Simulation summary

1. LaSnN in P4/nmm: GAM mean atomic volume 26 Å³/atom
2. ZnTeO₄ in #13, +3.6% biaxial strain in the (010) plane: DD-PBE0+SOC computed E_gap 3.2 eV
3. ordered InSe₀.₇₅S₀.₂₅ in #160: rVV10 mean atomic volume 30 Å³/atom
4. ordered Zn₀.₇₅Hg₀.₂₅Se in #8: hybrid DFT (HSE06) computed E_gap 1.5 eV
5. HfWGeSi₃ in #99: DFT (PBEsol) c33 343.6 GPa, c44 182.1 GPa, ħω_p (directional average) 4.744 eV, intraband plasma frequency ω_p (E ∥ ab) 5.301 eV, c-axis Drude plasma frequency 3.364 eV, (ρλ)_avg over directions 15.89 10⁻¹⁶ Ω m²
6. Hf3S2 in I4/mmm: rVV10 mean atomic volume 19 Å³/atom
7. LiScTe₂ in #164: PET-OMAD-S (machine-learned potential) Hill shear modulus 26.56 GPa, E_VRH 62.98 GPa, c11 77.36 GPa, c12 21.94 GPa, c13 14.07 GPa, c33 52.89 GPa
8. HfW2NbSi4 in Pm: optB88-vdW density of electronic states g(E) within roughly 0.2 eV on either side of the Fermi level 0.423 states/eV per atom
9. RbVBr₆ in #12, on the lattice of RbVCl6: DFT (LDA) density of electronic states g(E) within roughly 0.2 eV on either side of the Fermi level 0.312 states/eV per atom
10. Sn₂Si₂CGe₃ in #38, -4.5% uniaxial strain along [001]: DFT (r2SCAN) strain energy E_s 12.10 meV per atom, uniaxial normal stress (compression negative) -3.766 GPa
11. PtNiSi in P3m1, +3.6% uniaxial strain along [1-100]: vdW-DF-C09 (remark: doubtful: it relaxed to a cell whose proportions differ from the given one's by over 8%) mean atomic volume 13 Å³/atom
12. BaAl₂GaSi in #107: hybrid DFT (HSE06) min. optical phonon freq. at Γ (imag. as negative) 109.7 cm-1
13. W₂Ni in #140: DFT (PBEsol) formation energy 0.1 eV per atom
14. LiFeF₄ in #65, -0.8% uniaxial strain along [100]: r2SCAN+rVV10 computed E_gap 2.0 eV
15. NiCu in #221: WC mean atomic volume 11 Å³/atom
16. Cu₃AgBr₄Cl₄ in #12: HSE06+D3(BJ) (remark: doubtful) formation energy -0.6 eV per atom
17. RhGe₂ in #140: HISS min. optical phonon freq. at Γ (imag. as negative) 109.8 cm-1
18. Y3Ni2CuAl3 in P-62m: MACE-MPA-0 (machine-learned potential) min. optical phonon freq. at Γ (imag. as negative) 97.55 cm-1
19. Ta₂W₂Ag in #139: LAK (remark: doubtful: it relaxed to a cell whose proportions differ from the given one's by over 8%) mean atomic volume 18 Å³/atom
20. AgPbBr₃ in #6, +1.2% biaxial strain in the (001) plane: DFT (PBEsol) mean atomic volume 36 Å³/atom
21. SiS₂ (silicon disulfide) in #14: r2SCAN+D3(BJ) mean atomic volume 23 Å³/atom; vs expt.: SiS2 (I-42d): volume = 21.34 Å³/atom (diffraction)
22. In₃GaP₃As in #38, +2% biaxial strain in the (001) plane: hybrid DFT (HSE06) (remark: without LO-TO splitting) highest phonon wavenumber at q = 0 (without LO–TO splitting) 331 cm-1
23. ZnIn3AsTe4 in P1: DFT (PBEsol) v_t (polycrystal) 1.774 km/s, Debye temperature from elastic constants 185.6 K
24. tetragonal scheelite BiVO4 in I41/a: hybrid DFT (HSE06) mean atomic volume 13 Å³/atom; vs expt.: BiVO4 (Pbcn): volume = 13.44 Å³/atom (diffraction)
25. YRu₂GeSi in #107, +2% biaxial strain in the (001) plane: optB86b-vdW strain energy E_s 10.93 meV per atom, ⟨σ_∥⟩ (tension positive) 5.188 GPa
26. AlBNAs in #160: MS2 computed smallest direct gap 1.085 eV
27. FrRuF₆ in #148: hybrid DFT (HSE06) computed E_gap 3.8 eV
28. Ag₂In₂SeS₃ in #5, +1.5% biaxial strain in the (001) plane, other dimensions held: HSE12 computed smallest direct gap 1.700 eV, strain energy E_s 4.160 meV per atom, ⟨σ_∥⟩ (tension positive) 1.685 GPa
29. InGa₂PAs₂ in #119: DFT (PBEsol) min. optical phonon freq. at Γ (imag. as negative) 55.08 cm-1, average lattice thermal conductivity at 300 K 16.88 W/m·K, phonon thermal conductivity κ_ph in the plane normal to c at 300 K 18.21 W/m·K, κ_l,avg (300 K, no isotope scattering) 17.00 W/m·K
30. Ti₄N₅ in #87: DFT (r2SCAN) (remark: without LO-TO splitting) highest phonon wavenumber at q = 0 (without LO–TO splitting) 639 cm-1
31. Y₂Cu₃Ga in #8: DFT (r2SCAN) electron-phonon coupling constant λ 0.532, electronic mean free path ℓ at 300 K 3.966 nm
32. ScGa₂AlN₄ in #115, -3% biaxial strain in the (110) plane, other dimensions held: hybrid DFT (HSE06) computed E_gap 3.8 eV